First-principles data

* B2NiRe (#38): MACE-MPA-0 (machine-learned potential) (remark: doubtful: it relaxed to a cell whose proportions differ from the given one's by over 8%; without LO-TO splitting) highest zone-center phonon frequency 502 cm⁻¹
* ordered ZnSe0.4Te0.6 (#119): PET-OMAD-S (machine-learned potential) (remark: without LO-TO splitting) highest zone-center phonon frequency 219 cm⁻¹
* CaO (P42/mnm): WC (remark: without LO-TO splitting) highest zone-center phonon frequency 490 cm⁻¹ [measured: CaO (Fm-3m): highest zone-centre phonon = 311 cm⁻¹]
* AuPtRuV (#47), under biaxial strain of +3% in the (100) plane, other dimensions fixed: PBEsol (remark: without LO-TO splitting) highest zone-center phonon frequency 198 cm⁻¹
* Au3NbTe4 (#215): PET-MAD-S 1.6 (machine-learned potential) (remark: without LO-TO splitting) highest zone-center phonon frequency 220 cm⁻¹
* rubidium hexafluorotantalate(V) (#225): LDA (remark: without LO-TO splitting) highest zone-center phonon frequency 711 cm⁻¹
* InAl3Sb2As2 (Cm), +0.8% biaxial strain in the (010) plane: r2SCAN (remark: without LO-TO splitting) highest zone-center phonon frequency 347 cm⁻¹
* In2Te (#63), (100) in-plane biaxial strain of +2%: PET-OMAD-S (machine-learned potential) (remark: without LO-TO splitting) highest zone-center phonon frequency 114 cm⁻¹
* InMg3N3 (#123): SevenNet-0 (machine-learned potential) (remark: without LO-TO splitting) highest zone-center phonon frequency 589 cm⁻¹
* Si2TaTi (#38): PET-MAD-S 1.6 (machine-learned potential) (remark: without LO-TO splitting) highest zone-center phonon frequency 468 cm⁻¹
* Ag2O6PV (#12), under biaxial strain of +2% in the (010) plane, other dimensions fixed: r2SCAN (remark: without LO-TO splitting) highest zone-center phonon frequency 1047 cm⁻¹
* Ca5B3O9F (Cm), -0.75% uniaxial strain along [010]: PBEsol (remark: without LO-TO splitting) highest zone-center phonon frequency 1329 cm⁻¹